First-principles data

According to HSE06@PBE, LiNbO2 (P63/mmc) (at 16 GPa) has a calculated energy gap of 2.5 eV.

At the PBEsol level, antifluorite lithium selenide (Fm-3m, No. 225) shows a unit-cell parameter a of 5.978 Å, a theoretical density of 2.888 g/cm3, an average nearest-neighbour interatomic distance of 2.588 Å, a smallest first-neighbour distance of lithium of 2.588 Å and a longest Li–X distance (X = first-shell neighbor) of 2.588 Å. In the lab, it shows a = 6 Å (fluorite, X-ray diffraction) and a density of 2.91 g/cm³.

At the LDA level, Mg4Te3Se (Cm, No. 8) shows an E_f of -0.9 eV/atom.

According to vdW-DF2, elpasolite cesium silver bismuth bromide (at 1.5 GPa) has a calculated minimum vertical band gap of 2.313 eV. In the lab, Cs2AgBiBr6 (Fm-3m) shows a smallest direct gap of 2.5 eV (film, optical absorption).

At the PBEsol level, Ti2TaRu3 (P4/mmm) shows a product of resistivity and electron mean free path along the c direction of 15.17 10⁻¹⁶ Ω m², a ν (Hill average) of 0.318, a longitudinal sound velocity vl (polycrystalline) of 5.868 km s⁻¹, a polycrystalline shear wave velocity of 3.030 km s⁻¹ and an elastic Debye temperature θD of 413.6 K.

According to PBEsol, Sc2AlN3 (scandium aluminum nitride) (I4/mmm, No. 139) (+3% uniaxial strain along [001]) has a bulk modulus B0 of 200 GPa.

At the HSE06@PBE level, elpasolite Rb2NaInF6 shows a calculated energy gap of 7.7 eV.

At the r2SCAN level, B2 MgAg (Pm-3m, No. 221) shows a room-temperature resistivity of 4 μΩ cm. Measurements on MgAg (Pm-3m) find a resistivity of 4.873 μΩ cm.